{"formula": "ordered RbLiCdSe0.5S1.5", "sg": "C2", "xc": "GGA-PBEsol", "low-frequency dielectric constant": 11.3}
{"formula": "tin zirconium chloride (SnZrCl6)", "sg": "R-3", "xc": "SOGGA", "low-frequency dielectric constant": 36.3}
{"formula": "CaGeO6Se", "sg": "P312", "xc": "GGA-PBEsol", "low-frequency dielectric constant": 10.6}
{"formula": "lanthanum yttrium thallium selenide (LaY2Tl3Se6)", "sg": "C2/m", "xc": "GGA-PBEsol", "low-frequency dielectric constant": 22.3}
{"formula": "Ba6SSe3Te2", "sg": "C2/m", "xc": "GGA-PBEsol", "low-frequency dielectric constant": 14.9}
{"formula": "CdLuNO", "sg": "Pmma", "case": "keeping the MgLuNO lattice", "xc": "GGA-PBEsol", "remark": "doubtful", "low-frequency dielectric constant": 13.3}
{"formula": "yttrium aluminum oxide (YAl3O6)", "sg": "R3", "case": "+2.25% axial strain in the [0001] direction", "xc": "r2SCAN+D3(BJ)", "low-frequency dielectric constant": 13.3}
{"formula": "YSc5WO12", "sg": "P1", "case": "+2% biaxial strain in the (001) plane, other dimensions held", "xc": "r²SCAN", "low-frequency dielectric constant": 35.9}
{"formula": "Br2HgI2Li2", "sg": "P1", "xc": "GGA-PBEsol", "low-frequency dielectric constant": 7.3}
{"formula": "quartz-type germanium dioxide", "case": "uniaxial ε_[1-100] = +1.6%, ε⊥ = 0", "measured": "unstrained GeO2 (P42/mnm): static permittivity = 14.5 (single crystal, in the basal plane, infrared reflectance)", "xc": "r²SCAN", "low-frequency dielectric constant": 5.9}
{"formula": "half-Heusler BiCoHf", "sg": "F-43m", "xc": "N12", "low-frequency dielectric constant": 28.7}
{"formula": "gallium tantalate (GaTaO4)", "sg": "F-43m", "case": "keeping the GaVO4 lattice", "xc": "GGA-PBEsol", "low-frequency dielectric constant": 4.2}
{"formula": "Cs5F4I", "sg": "C2/m", "xc": "r2SCAN+D4", "low-frequency dielectric constant": 7.7}
{"formula": "potassium barium bismuth antimonide (K2Ba2BiSb)", "sg": "P-4m2", "case": "-0.75% equibiaxial strain in (100)", "xc": "r²SCAN", "low-frequency dielectric constant": 9.1}
{"formula": "ordered Sr0.5Ca0.5BiO3", "sg": "R3", "case": "-1.5% equibiaxial strain in (10-10)", "xc": "GGA-PBEsol", "low-frequency dielectric constant": 20.5}
{"formula": "lanthanum gold oxide (LaAuO2)", "sg": "R-3m", "xc": "r²SCAN", "low-frequency dielectric constant": 12.9}